Calculated properties

Within PET-MAD-S 1.6 (machine-learned potential), TlGaBi2 [P4/mmm, tetragonal] (remark: doubtful: it relaxed to a cell whose proportions differ from the given one's by over 8%) is found to have a Hill-averaged shear modulus G_H of 5.95 GPa, a Young's modulus (Voigt–Reuss–Hill average) of 16.98 GPa, an elastic stiffness c11 of 60.80 GPa, an elastic stiffness c12 of 24.28 GPa, an elastic stiffness c13 of 36.90 GPa and an elastic stiffness c33 of 40.61 GPa.

Within LDA+SOC, a two-dimensional structure of W2S3Se is found to have a computed direct gap E_g,dir of 1.455 eV.

Within PET-MAD-S 1.6 (machine-learned potential), La3Ir8Ag [R3m, rhombohedral] (+0.75% biaxial strain in the (0001) plane) is found to have an E_strain of 1.751 meV atom⁻¹ and a mean in-plane stress σ_∥ (positive = tensile) of 1.974 GPa.

Zr2TaNb2N5 [R3m, rhombohedral] was studied in r2SCAN+rVV10 (remark: doubtful: it includes the strain energy of another functional's geometry), where its ΔE_f equals -1.5 eV/atom.

Within RPBE, TaWGe2 [R-3m, rhombohedral] is found to have a density of states within about 0.2 eV of the Fermi energy of 0.848 states/eV per atom and a mean magnitude of the group velocity on the Fermi surface of 3.797 10⁵ m/s.

Within PBE, Ti2Mo3Ni [Cm, monoclinic] is found to have a shortest center-to-vertex distance in the Mo coordination polyhedron of 2.597 Å and a largest Mo–ligand distance in the first coordination shell of 3.051 Å.

Within PBEsol, Ta2WC3 [C2/m, monoclinic] (-0.5% biaxial strain in the (001) plane) is found to have a mean atomic volume of 11 Å³/atom.

Within GFN1-xTB (tight binding), IrCo3Si4 [R3, rhombohedral] (-3% biaxial strain in the (0001) plane, other dimensions held) (remark: without LO-TO splitting) is found to have an ω_max(Γ) of 454 cm^-1.

IrSn2 [Fm-3m, cubic] was studied in CHGNet 0.3.0 (machine-learned potential), where its Hill-averaged shear modulus G_H equals 4.84 GPa, its Young's modulus (Voigt–Reuss–Hill average) equals 14.31 GPa, its elastic stiffness c11 equals 128.1 GPa, its elastic stiffness c12 equals 102.3 GPa, its elastic stiffness c44 equals 2.15 GPa and its Poisson's ratio (Hill) equals 0.478.

Within PBEsol, KBiHf2O6 [Pmm2, orthorhombic] (remark: doubtful) is found to have an average electron effective mass of 1.29 m0.

Within HSE06@PBE, Na4MoWO8 [F-43m] (+2.4% uniaxial strain along [110]) is found to have a computed direct gap E_g,dir of 6.374 eV.

Within r2SCAN, Sn6SiC5 [Cm, monoclinic] (at 2 GPa) is found to have a density of states within about 0.4 eV of the Fermi energy of 0.258 states/eV per atom.

Within r2SCAN+D3(BJ), cubic ruthenium(VIII) oxide (at 1 GPa) is found to have a directional harmonic mean hole mass ⟨1/m_h*⟩⁻¹ of 3.422 m0.

Nb5N6 [P6_3/mcm, hexagonal] was studied in MACE-MPA-0 (machine-learned potential), where its mean atomic volume equals 11 Å³/atom. Experiment gives it a volume of 11.02 Å³/atom (diffraction).

Within PBEsol, hafnium dioxide (HfO2) [P4_2/nmc, tetragonal] (+3% shear strain between [001] and [100]) is found to have a static ε_r of 55. When unstrained HfO2 (phase not stated) is measured, the static permittivity is 25 (298 K).

InB3N2P2 [P-6m2, hexagonal] was studied in rev-vdW-DF2, where its mean atomic volume equals 15 Å³/atom.

Ba2TiNbO6 [P4/mmm, tetragonal] (at 2.5 GPa) was studied in PBEsol, where its unit-cell edge length a equals 4.010 Å, its unit cell dimension c equals 8.003 Å, its ρ_calc equals 6.600 g/cm3, its mean NN distance equals 2.155 Å, its shortest center-to-vertex distance in the Ti coordination polyhedron equals 1.993 Å and its largest Ti–ligand distance in the first coordination shell equals 2.005 Å.

Within PBEsol, Pb3ZrHf2O9 [P4/mmm, tetragonal] (remark: doubtful) is found to have an average electron effective mass of 0.26 m0.

Fe2Co5 [I4/mmm, tetragonal] (-1.5% biaxial strain in the (001) plane) was studied in r2SCAN (remark: doubtful), where its E_strain equals 3.508 meV atom⁻¹ and its mean in-plane stress σ_∥ (positive = tensile) equals -3.221 GPa.

HfZr3O8 [I-42m] (+1.5% biaxial strain in the (110) plane, other dimensions held) was studied in PBEsol (remark: doubtful), where its directional harmonic mean hole mass ⟨1/m_h*⟩⁻¹ equals 1.233 m0.

Within PBEsol, vacancy-ordered double perovskite Cs2SnCl6 [Fm-3m] (+1% biaxial strain in the (001) plane) is found to have a mean atomic volume of 31 Å³/atom. When unstrained Cs2SnCl6 (Fm-3m) is measured, the volume is 30.78 Å³/atom (diffraction).

tantalum monoboride (TaB) [Fm-3m, cubic] was studied in WC, where its density of states within about 0.2 eV of the Fermi energy equals 0.183 states/eV per atom and its mean magnitude of the group velocity on the Fermi surface equals 6.372 10⁵ m/s.

tetragonal AGS was studied in PET-OMat-S (machine-learned potential), where its mean atomic volume equals 22 Å³/atom. As measured, it has a volume of 21.15 Å³/atom (diffraction).

SnGeSeTe [R3m] (+1% uniaxial strain along [0001]) was studied in vdW-DF-cx, where its E_strain equals 0.297 meV atom⁻¹ and its uniaxial stress σ (positive in tension) equals 0.380 GPa.

Al3Ge2 [P4/mbm] was studied in r2SCAN (remark: doubtful), where its density of states within about 0.2 eV of the Fermi energy equals 0.319 states/eV per atom.

CdSnO2 [P4mm, tetragonal] was studied in MACE-MPA-0 (machine-learned potential) (remark: doubtful: it includes the strain energy of another functional's geometry), where its ΔE_f equals -1.1 eV/atom.

Within r2SCAN, Ag2GeS3 [Cc] is found to have a ΔE_f of -0.3 eV/atom. In the lab, Ag2GeS3 (Cmc21) shows a formation enthalpy of -198 kJ/mol (298 K, EMF).

Within PBE0@PBE, Hf3ZrO8 [P-4m2, tetragonal] (+1.5% biaxial strain in the (100) plane, other dimensions held) is found to have a computed direct gap E_g,dir of 7.077 eV.

Within MACE-MPA-0 (machine-learned potential), Zr8Al2C3N3 [P-3m1] is found to have a lowest ω_opt(Γ) (< 0 if imaginary) of 44.30 cm^-1.

Within PBEsol, Y3In2Al2GaN8 [Cm, monoclinic] is found to have an average electron effective mass of 0.49 m0.

Within LDA, Sc3AlN4 [Pmmm, orthorhombic] is found to have a computed band gap of 0.2 eV.

Within PBEsol, CdSiN2 [R3m, rhombohedral] is found to have a unit-cell edge length a of 3.133 Å, a unit cell dimension c of 17.13 Å, a ρ_calc of 5.766 g/cm3 and a mean NN distance of 1.833 Å.